Simulation summary

Within EAM (force field), CoAg2Cu5 (P3m1) (-0.75% uniaxial strain along [1-100]) is found to have a volume of 13.4 Å³ per atom.
As measured, unstrained CsTiBr3 (P63/mmc) has a volume of 32.27 Å³/atom (diffraction). Within PET-OMat-S (machine-learned potential), CsTiBr3 (P63/mmc) (+3% biaxial strain in the (0001) plane) is found to have a volume of 35.0 Å³ per atom.
In experiments on GaP (F-43m), the volume is 20.24 Å³/atom (diffraction). Within GFN1-xTB (tight binding), rhombohedral GaP (#166) is found to have a volume of 23.6 Å³ per atom.
Within PBEsol, trigonal ordered Si₀.₁₂₅Ge₀.₈₇₅ (#156) is found to have a volume of 22.5 Å³ per atom.
Within PET-OMAD-S (machine-learned potential), Ag5As (R32) is found to have a volume of 16.9 Å³ per atom.
monoclinic HfVO₄ (#7) ((010) biaxial strain, ε = +1.5%) was studied in PBEsol, where its volume equals 10.6 Å³ per atom.
Within PBE+D4, orthorhombic ordered Al₀.₅In₀.₅P₀.₂₅As₀.₅Sb₀.₂₅ (#25) is found to have a volume of 26.3 Å³ per atom.
orthorhombic TiWN₂ (#25) was studied in PBE, where its volume equals 9.9 Å³ per atom.
As measured, unstrained BaTiSi3O9 (P-6c2) has a volume of 13.31 Å³/atom (diffraction). Within PBEsol, hexagonal BaTiSi₃O₉ (#188) ((101̄0) biaxial strain, ε = -0.5%) is found to have a volume of 13.4 Å³ per atom.
Measurements on LiIrIn2 (Fm-3m) find a volume of 16.88 Å³/atom (diffraction). Within PBEsol, cubic LiIrIn₂ (#225) is found to have a volume of 16.7 Å³ per atom.
As measured, LaMn2Si2 (I4/mmm) has a volume of 17.96 Å³/atom (diffraction). tetragonal LaMn₂Si₂ (#139) was studied in PET-OMat-S (machine-learned potential), where its volume equals 17.1 Å³ per atom.
As measured, unstrained AlSb (F-43m) has a volume of 28.86 Å³/atom (diffraction). zincblende AlSb (under uniaxial strain of -3% in the [111] direction) was studied in LDA, where its volume equals 28.0 Å³ per atom.